RhCoAl2 (space group P4/mmm) by MACE-MPA-0 (machine-learned potential) (remark: without LO-TO splitting) → maximum zone-center phonon frequency (no LO-TO splitting) 367 cm⁻¹
aluminum nitride (AlN) (space group Pa-3) by DFT (PBEsol) → single-crystal elastic constant C44 100.7 GPa
VNaO$_{2}$ (space group C2/m) by PET-OMat-S (machine-learned potential) → cell volume per atom 11.1 Å3/atom
Al$_{9}$Co$_{2}$Sm$_{2}$Tm (space group Immm) by DFT (PBE) (remark: 4f levels left out) → theoretical band gap on the k-point mesh, which may exceed the true gap (0 if below 0.1 eV) 0.00 eV
In3V3N8 (space group Pm), +3.6% biaxial strain in the (001) plane by DFT-LDA → theoretical band-gap energy 1.00 eV
TaSi$_{3}$Ge$_{4}$ (space group P-4m2) by GFN1-xTB (tight binding) → frequency of the lowest Γ-point optical mode (negative values denote imaginary frequencies) 22.31 cm⁻¹
zinc-blende gallium bismuthide by SevenNet-0 (machine-learned potential) → cell volume per atom 33.2 Å3/atom
WTiS$_{3}$Se (space group P3m1) by hybrid DFT (HSE06) → theoretical band-gap energy 0.00 eV
trigonal tellurium, +0.5% uniaxial strain along [1-100] by PBEsol+D3(BJ) → cell volume per atom 30.9 Å3/atom; vs experimental value: unstrained Te (P3121): volume 33.94 Å³/atom (diffraction)
Ba2TiTaO6 (space group P4/mmm) by SevenNet-0 (machine-learned potential) → cell volume per atom 13.7 Å3/atom
Nb$_{2}$Te$_{3}$Se, sheet by DFT-LDA → density of electronic states g(E) within roughly 0.2 eV on either side of the Fermi level 0.775 states/eV per atom
AlInPSb (space group R3m), +3% biaxial strain in the (0001) plane by SevenNet-0 (machine-learned potential) → E(ε) − E(0) 10.29 meV per atom, ⟨σ$_{∥}$⟩ (tension positive) 1.998 GPa
Ge$_{2}$Ga$_{2}$Se$_{5}$ (space group P-3m1) by DFT-LDA → density of electronic states g(E) within roughly 0.2 eV on either side of the Fermi level 0.202 states/eV per atom
Ag5LiF6 (space group P-3m1), -3% biaxial strain in the (0001) plane, other dimensions held by DFT (PBE) → avg. NN distance r$_{NN}$ 2.359 angstrom, shortest Ag–X distance (X in the first shell) 2.459 angstrom, maximum distance from Ag to its first-shell neighbors 2.489 angstrom
AlGaInScO$_{6}$ (space group R3), +1.5% biaxial strain in the (0001) plane by DFT (PBE) → cell volume per atom 11.0 Å3/atom
Sb3In2 (space group P-3m1) by DFT (PBE) → theoretical band-gap energy 0.00 eV
MgGeO2 (space group C2/m), at 10 GPa by DFT-LDA → direction-averaged hole mass m$_{h}$ (harmonic mean) 0.606 m_0
perovskite KMgF3 (space group Pm-3m), +1% biaxial strain in the (001) plane by HSE06@PBE → theoretical minimum direct band gap 9.702 eV
GeSi$_{3}$O$_{8}$ (space group Cmmm) by DFT-LDA → cell volume per atom 8.1 Å3/atom
GeBiSbSe$_{4}$, sheet, +2.4% biaxial strain in its plane by DFT (PBEsol) (remark: doubtful) → workfunction 5.79 eV
ZnMgO$_{2}$ (space group P3m1), -1% biaxial strain in the (10-10) plane by DFT (r2SCAN) → theoretical minimum direct band gap 3.054 eV; vs experimental value: ZnMgO2 (alloy, P63mc): band gap 4.5 eV (film)
scandium aluminate (ScAlO$_{3}$) (space group C2/c) by rigid-ion Morse (force field) → frequency of the lowest Γ-point optical mode (negative values denote imaginary frequencies) -208.6 cm⁻¹
zinc-blende mercury selenide (space group F-43m), +1.2% biaxial strain in the (111) plane by DFT (PBEsol) → frequency of the lowest Γ-point optical mode (negative values denote imaginary frequencies) 123.1 cm⁻¹
Zn$_{2}$Mg$_{3}$O$_{5}$ (space group I4/mmm), at 5 GPa by DFT (PBE) → cell volume per atom 9.5 Å3/atom